Computed values

Compound & Space group & System & Functional & Remark & Result & experiment \\
\hline
KAlSTe & Pmm2 & - & r²SCAN & - & heat of formation -1.02 eV atom⁻¹ & - \\
YScGa$_{2}$O$_{6}$ (yttrium scandium gallium oxide) & R3 & - & PBEsol & - & electron band mass 0.38 m0 & - \\
HfZrO$_{4}$ (hafnium zirconium oxide) & P$\bar{4}$m2 & +3% uniaxial strain along [110], other dimensions held & HSE06@PBE & - & calculated lowest direct band-gap energy E$_{dir}$ 6.095 eV & - \\
ZnSnAs2 & P-4m2 & - & PET-OMat-S (machine-learned potential) & - & volume 26.3 Å³ per atom & ZnSnAs2 (I-42d): volume = 25.04 Å³/atom (diffraction) \\
Mg$_{3}$CdZn$_{2}$O$_{6}$ (magnesium cadmium zinc oxide) & Cm & -3% uniaxial strain along [010] & PBEsol & - & maximum distance from Zn to its first-shell neighbors 1.996 angstrom; mean transverse normal strain 1.046 % & - \\
WMoS4 & Pmma & - & optB88-vdW & - & electron band mass 0.60 m0 & - \\
intermetallic Ti$_{5}$W$_{3}$ & Im$\bar{3}$m & - & PET-OMat-S (machine-learned potential) & - & heat of formation 0.08 eV atom⁻¹ & - \\
MoNi$_{3}$Ge$_{2}$Si$_{2}$ & Pm & on the lattice of CoNi3Ge2Si2 & optB88-vdW & - & N(E) within ~0.2 eV of E$_{F}$ 0.465 states/eV per atom & - \\
CdSe (cadmium selenide) & Fm$\bar{3}$m & started as Pnma & SevenNet-0 (machine-learned potential) & doubtful: it includes the strain energy of another functional's geometry & heat of formation -0.47 eV atom⁻¹ & CdSe (hexagonal, P63mc): formation enthalpy = -144.8 kJ/mol (298 K) \\
HfTa$_{2}$C$_{3}$ (hafnium tantalum carbide) & Immm & -1% biaxial strain in the (001) plane & LDA+SOC & - & calculated band-gap energy 0.00 eV & - \\
Sn$_{2}$SbI & P$\bar{6}$m2 & - & PET-OMAD-S (machine-learned potential) & without LO-TO splitting & ω$_{max}$(Γ) 143 cm⁻¹ & - \\
Ba$_{3}$ZrTi$_{2}$O$_{9}$ (barium zirconium titanium oxide) & Pmm2 & -2.4% uniaxial strain along [010], other dimensions held & PBEsol & - & ΔE vs. the undeformed cell 8.320 meV atom⁻¹; tension-positive uniaxial stress -8.115 GPa & - \\
tetragonal PbTiO3 & P4mm & -3.6% biaxial strain in the (001) plane, other dimensions held & PBEsol & - & mean NN distance 1.977 angstrom; shortest center-to-vertex distance in the Pb coordination polyhedron 2.497 angstrom; maximum distance from Pb to its first-shell neighbors 2.668 angstrom & - \\
In$_{4}$O$_{4}$SeS & P$\bar{6}$m2 & -1% biaxial strain in the (0001) plane & AM05 & - & volume 15.4 Å³ per atom & - \\
pyrite-type RuS2 & Pa-3 & at 6 GPa & GW (G0W0 from PBEsol) & - & calculated lowest direct band-gap energy E$_{dir}$ 0.907 eV & RuS2 (Pa-3) at ambient pressure: smallest direct gap = 1.85 eV \\
AgTe$_{3}$ (silver telluride) & R3m & - & AM05 & - & N(E) within ~0.2 eV of E$_{F}$ 0.572 states/eV per atom; Fermi velocity averaged over the Fermi surface 6.398 10⁵ m/s & - \\
intermetallic CuSn$_{4}$ & Ccce & +3% biaxial strain in the (010) plane & PBE & doubtful & N(E) within ~0.2 eV of E$_{F}$ 0.473 states/eV per atom & - \\
SiSn & Fmmm & - & GFN1-xTB (tight binding) & doubtful: it relaxed to a cell whose proportions differ from the given one's by over 8% & lowest q = 0 optical phonon frequency ν$_{opt}$ (minus sign if imaginary) -47.94 cm⁻¹ & - \\
Dy$_{2}$Ni$_{12}$P$_{7}$ (dysprosium nickel phosphide) & P$\bar{6}$ & - & PBE & - & heat of formation -0.78 eV atom⁻¹ & - \\
Na$_{2}$V$_{6}$O$_{13}$ (sodium vanadium oxide) & C2/m & - & r²SCAN & - & highest spin moment of any atom 1.320 μ_B & - \\
Rb2TaCl6 & Fm-3m & - & PBE & - & polycrystalline Poisson's ratio ν (Hill average) 0.284; polycrystalline P-wave velocity 2.217 km s⁻¹; transverse acoustic velocity v$_{T}$ in polycrystalline form 1.218 km s⁻¹; θ$_{D}$^el 129.4 K & - \\
La4YLuO9 & Cm & -0.5% biaxial strain in the (100) plane & PBEsol & - & electron band mass 1.26 m0 & - \\
intermetallic Fe$_{2}$Rh$_{3}$In & P$\bar{3}$m1 & - & PBEsol & - & net spin moment 1.40 μB per atom & - \\
SrO$_{2}$ (strontium oxide) & I4$_{1}$/amd & - & PBEsol & - & calculated band-gap energy 0.00 eV & - \\